DFT results

- WPtS3Te (No. 156), substitutional indium impurity at the tungsten site (In_W), 1 in 4: rev-vdW-DF2 density of states within about 0.4 eV of the Fermi level 0.677 states/eV per atom
- PbSnSSe (R3m), neutral H interstitial, 28-atom cell: DFT (PBE) largest shift of a host atom 0.461 Å
- CoNi2Si6 (No. 71): DFT (LDA) (remark: doubtful: it includes the strain energy of another functional's geometry) energy of formation -0.53 eV per atom
- GeTi2O6 (No. 5), (001) surface, 11.9 Å film: DFT (PBE) (remark: doubtful: it includes the strain energy of another functional's geometry) surface energy 1.44 J/m²
- CoAg2Cu (No. 40), (100) surface, 6.5 Å film: EAM (force field) surface energy 1.12 J/m²
- rutile-type WO2, (110) surface, 14.0 Å film: DFT (PBEsol) mean distance to the nearest neighbour 1.952 Å, distance between the film's outermost nuclei 13.74 Å, shortest distance between two atoms 1.844 Å
- FeB-type TiSi: DFT (PBEsol) lattice constant a 6.456 Å, lattice constant b 3.620 Å, lattice constant c 4.962 Å, density 4.350 g/cm³, mean distance to the nearest neighbour 2.467 Å, shortest distance between two atoms 2.390 Å [expt.: a = 6.55, b = 3.64, c = 4.99 Å (published cell of synthetic TiSi, on the paper's own axes), density 4.24 g/cm³ (yeite, FeB type, single crystal, calculated from EBSD cell and empirical formula)]
- Bi3SbSeTe5 (No. 1), substitutional titanium impurity at the bismuth site (Ti_Bi) (next to 1 Se and 5 Te), 1 in 9: PBEsol0 (remark: doubtful) calculated widest gap near the Fermi level 1.331 eV